First-principles data

With rVV10, we obtain for rock-salt lead selenide (+4.5% [110]/[001] shear strain) a lowest optical phonon at the zone centre (negative if imaginary) of 29.33 cm⁻¹.
With vdW-DF3-opt1, we obtain for Ti3Ru4Ta (space group Pmmm) (remark: doubtful: it includes the strain energy of another functional's geometry) a formation energy of -0.7 eV per atom.
With PET-OMat-S (machine-learned potential), we obtain for TiNH (space group No. 216) (+3% [001]/[110] shear strain) an energy relative to the unstrained cell of 2.389 meV/atom and a shear stress of 3.018 GPa.
Calculations on Ti6Zn2C (space group No. 123) with r2SCAN yield a computed band gap of 0.0 eV.
With SevenNet-l3i5 (machine-learned potential), we obtain for NbRhCo2 (space group P4/mmm) a bulk modulus of 207 GPa.
Calculations on Cd4MgZnSe5Te (space group No. 8) (-1% (001) biaxial strain) with LDA yield an energy relative to the unstrained cell of 1.213 meV/atom and a mean in-plane stress, positive in tension of -0.713 GPa.
With HSE06, we obtain for Ta2VCo2Mo (space group No. 12) a bulk modulus of 252 GPa.
With rigid-ion Morse (force field), we obtain for Ni2SiO4 (space group Fd-3m) (-1.5% biaxial strain in the (111) plane) a volume of 9 Å³ per atom. Experiment gives unstrained Ni2SiO4 (Fd-3m) a volume of 9.30 Å³/atom (293 K, diffraction).
Calculations on Ba2HgGe (space group No. 225) (same cell size and shape as Sr2HgGe) with LDA (remark: without LO-TO splitting) yield a highest zone-center phonon of 137 cm⁻¹.
Calculations on Ga2AlAsN2 (space group No. 156) with PBEsol yield a lowest optical phonon at the zone centre (negative if imaginary) of 64.70 cm⁻¹.
With N12-SX, we obtain for Sc2SiGe (space group No. 38) a density of states within about 0.2 eV of the Fermi level of 0.367 states/eV per atom and a mean Fermi velocity of 6.211 10⁵ m/s.
Calculations on SrNbNO2 (space group No. 46) with DD-RSH-CAM+SOC yield a computed band gap of 3.3 eV. In experiments on SrNbNO2 (perovskite, I4/mcm), the band gap is 1.8 eV (powder, UV-vis diffuse reflectance spectroscopy).
Calculations on Ti2CuAl3 (space group No. 65) with PBEsol (remark: without LO-TO splitting) yield a highest zone-center phonon of 358 cm⁻¹.
Calculations on CdZn5S3Se3 (space group No. 156) with PET-OMat-S (machine-learned potential) yield a bulk modulus of 58 GPa.
Calculations on LiH2I (space group No. 11) with HSE06+D3 (remark: doubtful) yield a lowest optical phonon at the zone centre (negative if imaginary) of -115.9 cm⁻¹.
Calculations on HfTiZn2 (space group No. 99) with PET-MAD-S 1.6 (machine-learned potential) yield a volume of 17 Å³ per atom.